First-principles data

Calculations on tetragonal Ti2CO2 [#119] (uniaxial strain ∥ [100]: +2%) with PET-MAD-S 1.6 (machine-learned potential) yield a cell volume per atom of 12.7 Å3/atom.
With LDA, we obtain for hexagonal FeMnGe [#194] a net magnetization of 0.95 μB per atom.
Calculations on trigonal Sn2CuAu [#164] (+3.6% strain along the [0001] axis, no transverse cell relaxation) with PBEsol yield a D(E) averaged from about 0.2 eV below to about 0.2 eV above EF of 0.342 states/eV per atom, an average vF of 11.17 10⁵ m/s and an energy relative to the unstrained structure of 12.49 meV atom⁻¹.
With SevenNet-l3i5 (machine-learned potential), we obtain for cubic BTO [#221] a cell volume per atom of 13.1 Å3/atom. When it is measured, the volume is 13.14 Å³/atom (298 K, diffraction).
With PBE+D3(BJ), we obtain for tetragonal CdTeMoO6 [#113] (+2% (001) biaxial strain) a perpendicular strain ε⊥ along the (001) normal of -1.439 %.
With PBEsol, we obtain for tetragonal ZnGeSn2N4 [#82] (-2.4% equibiaxial strain in (001), other strain components zero) a mean nearest-neighbour (NN) spacing of 1.965 Å, a minimum first-shell coordination distance d_min of Sn of 2.088 Å and a distance from Sn to its farthest first-shell neighbor of 2.265 Å.
With LDA, we obtain for trigonal Mo2GeC [#156] an average vF of 1.579 10⁵ m/s.
With r2SCAN+rVV10, we obtain for monoclinic NiPd2CoGe4 [#6] (-0.5% (001) biaxial strain) a D(E) averaged from about 0.2 eV below to about 0.2 eV above EF of 0.308 states/eV per atom.
Calculations on tetragonal SrBaLi2H6 [#123] with PET-OMat-S (machine-learned potential) yield a formation energy from the elements of -0.52 eV/atom.
Calculations on a two-dimensional crystal of WNbTe4 with PBEsol yield a formation energy from the elements of -0.24 eV/atom.
Calculations on monoclinic Ta4Ni2K2O13 [#12] with PBE+U yield a maximum spin magnetic moment on a single atom of 1.800 Bohr magnetons.
With MEAM (force field), we obtain for monoclinic CoFe7 [#10] a Voigt–Reuss–Hill shear modulus of 81.87 GPa, an E_Hill of 213.8 GPa, a Voigt-Reuss-Hill Poisson ratio ν_VRH of 0.306, a longitudinal wave speed cL in a polycrystal of 6.044 km s⁻¹, a transverse sound velocity vt of the polycrystalline aggregate of 3.197 km s⁻¹ and a θD from the mean sound velocity of 469.2 K.
With PBE, we obtain for a two-dimensional crystal of TaHf3S6Se2 (both in-plane lattice constants changed by +1.5%) a vacuum work function of 5.28 eV.
With PBE, we obtain for orthorhombic AlGaTi2 [#65] (uniaxial strain ∥ [010]: +1.5%) (remark: without LO-TO splitting) an ω_max(Γ) of 324 cm^-1.
Calculations on orthorhombic TiSO5 [#62] (+1.6% (001) biaxial strain) with r²SCAN (remark: doubtful) yield a mh* (harmonic average over directions) of 1.682 m₀.
With r²SCAN, we obtain for alpha-CdSO4 [Pmn21] (+3% biaxial strain in the (100) plane) (remark: doubtful) a mh* (harmonic average over directions) of 5.686 m₀.
With PBE+D3(BJ), we obtain for hexagonal TaFeP2I2 [#187] a length of lattice vector a of 3.430 Å, a unit-cell edge length c of 12.00 Å, a theoretical density of 7.503 g cm⁻³, a mean nearest-neighbour (NN) spacing of 2.545 Å, a minimum first-shell coordination distance d_min of Fe of 2.281 Å and a distance from Fe to its farthest first-shell neighbor of 2.281 Å.
With PET-OMat-S (machine-learned potential), we obtain for tetragonal Mn2CsP2 [#139] (remark: without LO-TO splitting) an ω_max(Γ) of 365 cm^-1.
With PBEsol, we obtain for monoclinic sodium carbonate (uniaxial strain ∥ [001]: +1%) (remark: without LO-TO splitting) an ω_max(Γ) of 1438 cm^-1. As measured, Na2CO3 (C2/m) has a highest zone-centre phonon of 1425 cm⁻¹ (film, 80 K, infrared absorption).
With PET-OMat-S (machine-learned potential), we obtain for PdZnAl4 [I422] (-1.2% biaxial strain in the (100) plane) an energy relative to the unstrained structure of 1.807 meV atom⁻¹ and an average in-plane normal stress (+ tensile, − compressive) of -1.562 GPa.
With RPBE, we obtain for rhombohedral Zn2STe [#160] a cell volume per atom of 26.4 Å3/atom.
With rev-vdW-DF2, we obtain for Ge2BiSbS5 [R3m] (+4.5% uniaxial strain along [1-100]) an energy relative to the unstrained structure of 8.043 meV atom⁻¹ and an applied uniaxial stress (σ > 0 for tension) of 2.436 GPa.
With PET-MAD-S 1.6 (machine-learned potential), we obtain for CsO [Immm] (+1% biaxial strain in the (100) plane) a cell volume per atom of 26.5 Å3/atom. In the lab, unstrained CsO (Immm) shows a volume of 26.11 Å³/atom (diffraction).
With PBE+U, we obtain for tetragonal MnLiSbO4 [#95] a formation energy from the elements of -2.10 eV/atom.
Calculations on monoclinic zirconium dioxide [#14] with PBEsol (remark: doubtful: it includes the strain energy of another functional's geometry) yield a formation energy from the elements of -3.54 eV/atom. In experiments on ZrO2 (P21/c), the formation enthalpy is -1100.6 kJ/mol, or -3.8023 eV/atom (baddeleyite).
With LAK, we obtain for hexagonal Ti3GeS4O [#187] (lattice fixed to that of V3GeS4O) a theoretical Eg of 0.00 eV.
With PW91, we obtain for trigonal Ta2WNbSe8 [#156] (6 GPa) a D(E) averaged from about 0.4 eV below to about 0.4 eV above EF of 0.524 states/eV per atom.
With RPBE, we obtain for Ag2InSn [P3m1] (+2% biaxial strain in the (0001) plane) a theoretical Eg of 0.00 eV.
With HSEsol, we obtain for anatase titanium dioxide [#141] (+2% strain along the [110] axis, no transverse cell relaxation) a theoretical Eg of 3.46 eV. Measurements on unstrained TiO2 (anatase, I41/amd) find a band gap of 3.2 eV.
Calculations on cubic strontium hafnium selenide (SrHfSe3) [#221] with PBEsol yield a Voigt-Reuss-Hill Poisson ratio ν_VRH of 0.303, a longitudinal wave speed cL in a polycrystal of 4.254 km s⁻¹, a transverse sound velocity vt of the polycrystalline aggregate of 2.262 km s⁻¹ and a θD from the mean sound velocity of 249.6 K.
With PBE, we obtain for orthorhombic Al8Co3Ni5 [#47] (remark: doubtful: it includes the strain energy of another functional's geometry) a formation energy from the elements of -0.58 eV/atom.
With SevenNet-l3i5 (machine-learned potential), we obtain for tetragonal BiHF2 [#123] a formation energy from the elements of -1.43 eV/atom.